Computed values

Crystal  Space group  System  Method  Result  expt.
ZnNi3O4  R-3m  Ga dopant on a Ni site (Ga_Ni), substitution level 1/12  GGA-PBEsol  length of lattice vector a 5.903 Å; cell length c 7.209 Å; average distance from the dopant site to its 6 nearest neighbors 2.016 Å; ΔV/V (per-atom volumes) 1.100 %  -
LaSO  Cmce  -  GGA-PBE  length of lattice vector a 13.34 Å; length of lattice vector b 5.958 Å; cell length c 5.953 Å; calculated density 5.249 g/cc; average nearest-neighbor distance 2.304 Å; minimum interatomic distance 2.119 Å  a = 13.215, b = 5.943, c = 5.938 Å (diffraction, on the paper's own axes)